Computed values

r²SCAN gives LaThTaO6 (Cc) an energy of formation of -3.72 eV per atom.
GGA-PBE predicts that tetragonal CsCaIBr2 (P4/mmm) has an energy of formation of -1.86 eV per atom.
GGA-PBE predicts that orthorhombic Be2ScF7 (Cmmm) has an energy of formation of -3.52 eV per atom.
GGA-PBE predicts that tetragonal Fe2CoP (I-4) has an energy of formation of -0.36 eV per atom.
r²SCAN predicts that tetragonal KMoReO6 (P4/mmm) (non-spin-polarized) has an energy of formation of -2.00 eV per atom.
r²SCAN predicts that orthorhombic GaAlAs2 (Pna21) has an energy of formation of -0.53 eV per atom.
r²SCAN gives KMn2Be2As3 (P4mm) an energy of formation of -0.42 eV per atom.
HSEsol gives orthorhombic BaSrCdP2 (Cmc21) an energy of formation of -1.05 eV per atom.
r²SCAN gives cubic NiTeSe (P213) an energy of formation of -0.20 eV per atom.
r²SCAN gives orthorhombic Eu2BeZnSi2 (Pmmn) an energy of formation of -0.52 eV per atom.
HSE predicts that tetragonal Li2CaZrF8 (I-4) has an energy of formation of -3.72 eV per atom.
r²SCAN predicts that CrBe2 (P63/mmc) (no spin) has an energy of formation of -0.14 eV per atom.
r²SCAN gives cubic MgFeNi6C (F-43m) an energy of formation of -0.07 eV per atom.
r2SCAN+rVV10 gives cubic Y2HgSe4 (Fd-3m) an energy of formation of -1.61 eV per atom.
r2SCAN+U predicts that monoclinic FePdCl4 (C2/c) has an energy of formation of -0.89 eV per atom.
When Cu2O (cubic, Pn-3m) is measured, the formation enthalpy is -171 kJ/mol. r²SCAN gives Cu2O (Fd-3m) an energy of formation of -0.27 eV per atom.
r²SCAN predicts that orthorhombic CoAsTe (P212121) has an energy of formation of -0.20 eV per atom.
As measured, CaZrO3 (Pnma) has a formation enthalpy of -1776 kJ/mol (powder, 298.15 K, hydrofluoric acid solution calorimetry). r²SCAN predicts that orthorhombic CaZrO3 (Pnma) has an energy of formation of -3.60 eV per atom.
GGA-PBE predicts that hexagonal UPt2Sn (P63/mmc) has an energy of formation of -0.60 eV per atom.
r²SCAN gives hexagonal VCrGeC (P63mc) (non-spin-polarized) an energy of formation of -0.23 eV per atom.
r²SCAN predicts that tetragonal Mn2CoAsN (I4/mcm) has an energy of formation of -0.27 eV per atom.
r²SCAN gives monoclinic Ni4Au2Si7 (C2/m) an energy of formation of -0.33 eV per atom.
GGA-PBEsol predicts that monoclinic Ta3As2O10F (C2) has an energy of formation of -2.38 eV per atom.
r2SCAN+D4 gives orthorhombic Cd2(OH)3F (Imm2) an energy of formation of -1.41 eV per atom.
r²SCAN predicts that orthorhombic Na6UMg2P (Pmmn) has an energy of formation of -0.16 eV per atom.
r²SCAN predicts that Na3Cu7S7 (R3m) has an energy of formation of -0.60 eV per atom.
r2SCAN+U gives monoclinic FeTi2O5 (Cc) an energy of formation of -2.84 eV per atom.
r²SCAN gives β-Zr2N2S an energy of formation of -1.98 eV per atom.
r²SCAN gives tetragonal UNiGa5 (P4/mmm) an energy of formation of -0.41 eV per atom.
r2SCAN+rVV10 gives tetragonal Cs2PbHgTe4 (I-42m) an energy of formation of -0.66 eV per atom.
r2SCAN+D4 predicts that rhombohedral Bi2SeS2 (R3m) has an energy of formation of -0.41 eV per atom.
GGA-PBE gives triclinic La4Mn3HfO12 (P-1) an energy of formation of -2.81 eV per atom.